Calculations on NbReS<sub>4</sub> (R3m) (at 1.5 GPa) with PBE+D3(BJ) yield a lattice constant a of 3.238 Å, a lattice constant c of 33.48 Å, a density of 6.675 g/cm³, a mean distance to the nearest neighbour of 2.419 Å and a mean distance from the Nb site to its 6 nearest neighbours of 2.447 Å.

With GGA-PBE, we obtain for ScGaN<sub>2</sub> (P4/mmm) a lattice constant a of 3.118 Å, a lattice constant c of 4.444 Å, a density of 5.486 g/cm³, a mean distance to the nearest neighbour of 2.204 Å, a shortest distance from Ga to its first shell of neighbours of 2.204 Å and a longest distance from Ga to its first shell of neighbours of 2.222 Å.

With GGA-PBE, we obtain for NbP (I41md) a lattice constant a of 3.343 Å, a lattice constant c of 11.44 Å, a density of 6.437 g/cm³ and a mean distance to the nearest neighbour of 2.541 Å. In the lab, it shows a = 3.33, c = 11.38 Å (NbAs type) and a density of 6.5 g/cm³ (tetragonal, 298 K).

Calculations on MgZnO2 (P4/mmm) (+1.5% uniaxial strain along [110]) with GGA-PBEsol yield a lattice constant a of 3.020 Å, a lattice constant c of 4.220 Å, a density of 5.252 g/cm³, a mean distance to the nearest neighbour of 2.110 Å, a shortest distance from Zn to its first shell of neighbours of 2.110 Å and a longest distance from Zn to its first shell of neighbours of 2.156 Å.

Calculations on VSi<sub>5</sub>C<sub>6</sub> (P-4m2) (+1.5% uniaxial strain along [001]) with GGA-PBEsol yield a lattice constant a of 3.083 Å, a lattice constant c of 13.42 Å, a density of 3.429 g/cm³, a mean distance to the nearest neighbour of 1.897 Å, a shortest distance from C to its first shell of neighbours of 1.890 Å and a longest distance from C to its first shell of neighbours of 1.944 Å.

With rev-vdW-DF2, we obtain for MgSnO<sub>2</sub> (P4mm) a lattice constant a of 3.920 Å, a lattice constant c of 12.88 Å, a density of 4.406 g/cm³ and a mean distance to the nearest neighbour of 2.098 Å.

With GGA-PBE, we obtain for ZrTi<sub>3</sub>Si<sub>4</sub> (Pm) (-1% biaxial strain in the (001) plane) a lattice constant a of 5.048 Å, a lattice constant b of 3.650 Å, a lattice constant c of 6.732 Å, a density of 4.648 g/cm³, a mean distance to the nearest neighbour of 2.504 Å and a shortest distance from Si to its first shell of neighbours of 2.399 Å.

With PBE+D3(BJ), we obtain for ZnSiN<sub>2</sub> (P-6m2) (at 6 GPa) a lattice constant a of 3.116 Å, a lattice constant c of 5.222 Å, a density of 4.595 g/cm³, a mean distance to the nearest neighbour of 1.799 Å, a shortest distance from Zn to its first shell of neighbours of 1.799 Å and a longest distance from Zn to its first shell of neighbours of 1.799 Å.

Calculations on Na3As-type Na<sub>3</sub>Sb with GGA-PBEsol yield a lattice constant a of 5.304 Å, a lattice constant c of 9.430 Å, a density of 2.757 g/cm³, a mean distance to the nearest neighbour of 3.100 Å, a shortest distance from Na to its first shell of neighbours of 3.062 Å and a longest distance from Na to its first shell of neighbours of 3.445 Å. Experimentally, it has a = 5.366 Å and a density of 2.67 g/cm³ (hexagonal, calculated density).

With r²SCAN, we obtain for AgAuF4 (I4/mcm) (+2% biaxial strain in the (001) plane) a lattice constant a of 5.818 Å, a density of 7.101 g/cm³, a shortest distance from Ag to its first shell of neighbours of 2.501 Å, a longest distance from Ag to its first shell of neighbours of 2.501 Å and a strain normal to the (001) plane of -2.310 %. When unstrained AgAuF4 (I4/mcm) is measured, a = 5.791, c = 10.817 Å (synchrotron powder XRD).

Calculations on SnPbSeTe (P21/m) (-2.4% biaxial strain in the (100) plane) with GGA-PBEsol yield a lattice constant a of 8.901 Å, a lattice constant b of 4.268 Å, a lattice constant c of 12.12 Å, a density of 7.680 g/cm³, a mean distance to the nearest neighbour of 2.997 Å and a shortest distance from Te to its first shell of neighbours of 3.098 Å.

Calculations on Pd<sub>2</sub>NiPtGe<sub>4</sub> (Pm) with GGA-PBEsol yield a lattice constant a of 5.609 Å, a lattice constant b of 3.585 Å, a lattice constant c of 6.075 Å, a density of 10.29 g/cm³, a mean distance to the nearest neighbour of 2.437 Å and a β of the conventional cell of 90.06 °.

With rev-vdW-DF2, we obtain for SnCdTe<sub>2</sub> (P-6m2) a lattice constant a of 4.490 Å, a lattice constant c of 17.73 Å, a density of 5.217 g/cm³, a mean distance to the nearest neighbour of 2.881 Å, a shortest distance from Sn to its first shell of neighbours of 3.018 Å and a longest distance from Sn to its first shell of neighbours of 3.018 Å.

With PBE+D3(BJ), we obtain for Mo<sub>4</sub>S<sub>5</sub>Se<sub>3</sub> (Pm) (-1.6% biaxial strain in the (001) plane) a lattice constant a of 5.440 Å, a lattice constant b of 3.145 Å, a lattice constant c of 12.44 Å, a density of 6.094 g/cm³, a mean distance to the nearest neighbour of 2.418 Å and a shortest distance from Se to its first shell of neighbours of 2.509 Å.

Calculations on Sc<sub>2</sub>O<sub>2</sub>Se (I4/mmm) with GGA-PBEsol yield a lattice constant a of 3.589 Å, a lattice constant c of 11.23 Å, a density of 4.610 g/cm³, a mean distance to the nearest neighbour of 2.271 Å, a shortest distance from Sc to its first shell of neighbours of 2.063 Å and a longest distance from Sc to its first shell of neighbours of 2.063 Å.

With GGA-PBE, we obtain for Cd4SSeTe2 (Pm) (at 1 GPa) a lattice constant a of 7.289 Å, a lattice constant b of 4.448 Å, a lattice constant c of 7.703 Å, a density of 5.425 g/cm³, a mean distance to the nearest neighbour of 2.657 Å and a shortest distance from Cd to its first shell of neighbours of 2.553 Å.

Calculations on Heusler Ru<sub>2</sub>FeSi with GGA-PBE yield a lattice constant a of 5.902 Å, a density of 9.241 g/cm³ and a mean distance to the nearest neighbour of 2.556 Å.

Calculations on HfGeSi<sub>2</sub>O<sub>8</sub> (I-4m2) (+0.8% biaxial strain in the (001) plane) with GGA-PBE yield a lattice constant a of 6.497 Å, a lattice constant c of 5.998 Å, a density of 5.710 g/cm³, a mean distance to the nearest neighbour of 1.715 Å, a shortest distance from O to its first shell of neighbours of 1.633 Å and a longest distance from O to its first shell of neighbours of 1.655 Å.

Calculations on VO2 (Imma) with GGA-PBEsol yield a lattice constant a of 3.795 Å, a lattice constant b of 5.864 Å, a lattice constant c of 8.368 Å, a density of 2.958 g/cm³ and a mean distance to the nearest neighbour of 1.788 Å. Experiment gives VO2 (P21/c) a density of 4.65 g/cm³.

Calculations on IrCuAl<sub>2</sub> (Cmme) (+2.4% biaxial strain in the (010) plane) with GGA-PBEsol yield a lattice constant a of 5.188 Å, a lattice constant b of 7.931 Å, a lattice constant c of 5.326 Å, a density of 9.389 g/cm³, a mean distance to the nearest neighbour of 2.552 Å and a shortest distance from Ir to its first shell of neighbours of 2.562 Å. As measured, IrCuAl2 (Cmme) has a = 5.065 Å (X-ray powder diffraction, on the paper's own axes).

With GGA-PBE, we obtain for TaMo<sub>2</sub>Cu<sub>2</sub>Al<sub>6</sub> (Cm) (+1.6% biaxial strain in the (001) plane) a lattice constant a of 9.561 Å, a lattice constant b of 3.765 Å, a lattice constant c of 9.570 Å, a density of 6.542 g/cm³, a mean distance to the nearest neighbour of 2.616 Å and a shortest distance from Mo to its first shell of neighbours of 2.621 Å.

With GGA-PBEsol, we obtain for CrSi (P213) (+1% uniaxial strain along [111]) a lattice constant a of 4.555 Å, a density of 5.628 g/cm³, a mean distance to the nearest neighbour of 2.289 Å, a shortest distance from Si to its first shell of neighbours of 2.285 Å, a longest distance from Si to its first shell of neighbours of 2.834 Å and a mean transverse strain of -0.245 %. In the lab, unstrained CrSi (B20 (FeSi type), P213) shows a = 4.62 Å. In the lab, unstrained CrSi (B20, P213) shows a density of 5.38 g/cm³.

Calculations on ZnSiO<sub>3</sub> (R32) (+3.6% uniaxial strain along [0001]) with GGA-PBE yield a lattice constant a of 4.939 Å, a lattice constant c of 13.36 Å, a density of 4.994 g/cm³, a mean distance to the nearest neighbour of 1.866 Å, a shortest distance from Si to its first shell of neighbours of 1.813 Å and a longest distance from Si to its first shell of neighbours of 1.883 Å. Experiment gives unstrained ZnSiO3 (amorphous) a density of 3.86 g/cm³ (glass).

Calculations on SnHfO<sub>3</sub> (R-3) (-3% biaxial strain in the (0001) plane) with r²SCAN+rVV10 yield a lattice constant a of 5.204 Å, a lattice constant c of 20.87 Å, a density of 7.026 g/cm³, a mean distance to the nearest neighbour of 2.064 Å, a shortest distance from Sn to its first shell of neighbours of 2.126 Å and a longest distance from Sn to its first shell of neighbours of 2.126 Å.

Calculations on rhombohedral CrBr<sub>3</sub> (-1% biaxial strain in the (0001) plane) with rev-vdW-DF2 yield a lattice constant a of 6.258 Å, a lattice constant c of 18.31 Å, a density of 4.680 g/cm³, a mean distance to the nearest neighbour of 2.496 Å, a shortest distance from Cr to its first shell of neighbours of 2.496 Å and a longest distance from Cr to its first shell of neighbours of 2.498 Å. Experimentally, unstrained CrBr3 (R-3) has a density of 4.75 g/cm³ (X-ray). Experimentally, unstrained CrBr3 (rhombohedral layered, R-3) has a = 6.27, c = 18.269 Å (300 K, hexagonal setting, X-ray powder diffraction).

With GGA-PBE, we obtain for CuCdS<sub>2</sub> (P-4m2) a lattice constant a of 3.954 Å, a lattice constant c of 5.530 Å, a density of 4.611 g/cm³, a mean distance to the nearest neighbour of 2.361 Å, a shortest distance from Cu to its first shell of neighbours of 2.303 Å and a longest distance from Cu to its first shell of neighbours of 2.303 Å.

Calculations on TiVMnFe (P4mm) (at 2.5 GPa) with GGA-PBEsol yield a lattice constant a of 2.871 Å, a lattice constant c of 5.767 Å, a density of 7.324 g/cm³, a mean distance to the nearest neighbour of 2.469 Å, a shortest distance from Fe to its first shell of neighbours of 2.479 Å and a longest distance from Fe to its first shell of neighbours of 2.989 Å.

Calculations on Ti5Pt3Si8 (Pm) with r²SCAN yield a lattice constant a of 6.147 Å, a lattice constant b of 3.776 Å, a lattice constant c of 10.15 Å, a density of 7.401 g/cm³, a mean distance to the nearest neighbour of 2.477 Å and a β of the conventional cell of 91.56 °.

With GGA-PBEsol, we obtain for L10 NiFe (P4/mmm) a lattice constant a of 2.468 Å, a lattice constant c of 3.533 Å, a density of 8.838 g/cm³, a mean distance to the nearest neighbour of 2.468 Å, a shortest distance from Ni to its first shell of neighbours of 2.468 Å and a longest distance from Ni to its first shell of neighbours of 2.483 Å. As measured, it has a = 2.533, c = 3.582 Å (tetrataenite, X-ray diffraction). As measured, NiFe (tetrataenite, P4/mmm) has a density of 8.275 g/cm³ (calculated from cell).

Calculations on NaCoMnO<sub>4</sub> (Pmmn) with PBE+U yield a lattice constant a of 5.728 Å, a lattice constant b of 11.46 Å and a lattice constant c of 4.923 Å.

Calculations on corundum-type Ga<sub>2</sub>O<sub>3</sub> (-1.5% biaxial strain in the (0001) plane) with GGA-PBEsol yield a lattice constant a of 4.930 Å, a lattice constant c of 13.62 Å, a density of 6.516 g/cm³, a mean distance to the nearest neighbour of 1.918 Å, a shortest distance from Ga to its first shell of neighbours of 1.918 Å and a longest distance from Ga to its first shell of neighbours of 2.066 Å. Measurements on unstrained Ga2O3 (α (corundum type), R-3c) find a = 4.979, c = 13.429 Å (297 K, X-ray diffraction) and a density of 6.4762 g/cm³ (297 K, X-ray density).

Calculations on Na<sub>3</sub>BiMn<sub>2</sub>O<sub>6</sub> (Fddd) with PBE+U yield a lattice constant a of 6.641 Å, a lattice constant b of 9.339 Å and a lattice constant c of 19.57 Å.